Calculated properties

According to HSEsol, silver orthovanadate (Pnma, orthorhombic) has a V/N of 14.9 A^3/atom. As measured, Ag3VO4 (C2/c) has a volume of 14.58 Å³/atom (100 K, diffraction).
According to r²SCAN+rVV10, Tm₂GeTe₄ (P2/c, monoclinic) has a V/N of 31.3 A^3/atom.
At the r2SCAN level, Cs₄LiInSn₃ (P1, triclinic) shows a V/N of 51.6 A^3/atom.
At the r2SCAN level, Ba₅CuC₂O₂ (Pm, monoclinic) shows a V/N of 29.1 A^3/atom.
According to r²SCAN+U, LiCuMgCrO₄ (P2/m, monoclinic) has a V/N of 9.2 A^3/atom.
According to r²SCAN+rVV10, AuVSe₃ (P2₁/m, monoclinic) has a V/N of 22.9 A^3/atom.
According to r2SCAN, Rh₂Sb (Fm3̄m, cubic) has a V/N of 18.0 A^3/atom. Experiment gives Rh2Sb (Pnma) a volume of 15.89 Å³/atom (diffraction).
At the r2SCAN level, InTaF3 (P1) shows a V/N of 17.5 A^3/atom.
At the r2SCAN level, GaTiN (Cmcm, orthorhombic) shows a V/N of 12.7 A^3/atom.
According to HSE06, Ni3MnFe2O8 (Imma) has a V/N of 10.2 A^3/atom.
According to r²SCAN+rVV10, SbSe₃ (I4/mmm, tetragonal) has a V/N of 24.7 A^3/atom.
According to r2SCAN, Mn₂VS₄ (Imma, orthorhombic) has a V/N of 18.8 A^3/atom.
At the r2SCAN level, InHf₃N₅ (C2/m, monoclinic) shows a V/N of 13.1 A^3/atom.
At the r2SCAN level, Be₃CO (R3̄, rhombohedral) shows a V/N of 8.4 A^3/atom.
At the r2SCAN level, TaCoSi₂ (P1, triclinic) shows a V/N of 12.8 A^3/atom.
According to r2SCAN, InTiN₂ (P3, trigonal) has a V/N of 12.8 A^3/atom.
At the r²SCAN+rVV10 level, IrN₂O₇ (P1, triclinic) shows a V/N of 12.9 A^3/atom.
At the r2SCAN level, NaReSiO₆ (P312, trigonal) shows a V/N of 11.7 A^3/atom.
At the r2SCAN level, Na₄MoO₄ (Cmcm, orthorhombic) shows a V/N of 14.2 A^3/atom.
According to r²SCAN+rVV10, Ta₃Al₃Bi₄ (C2/m, monoclinic) has a V/N of 24.1 A^3/atom.
According to r2SCAN, Sr3MgGeP4 (P21/c) has a V/N of 25.8 A^3/atom.
According to r2SCAN, In2HfO5 (Pnma) has a V/N of 12.8 A^3/atom.
At the r2SCAN level, TcMn₂Fe (Pmmm, orthorhombic) shows a V/N of 13.5 A^3/atom.
According to r2SCAN, KBa₁₁Ti₉V₃N₂₄ (Cmm2, orthorhombic) has a V/N of 15.7 A^3/atom.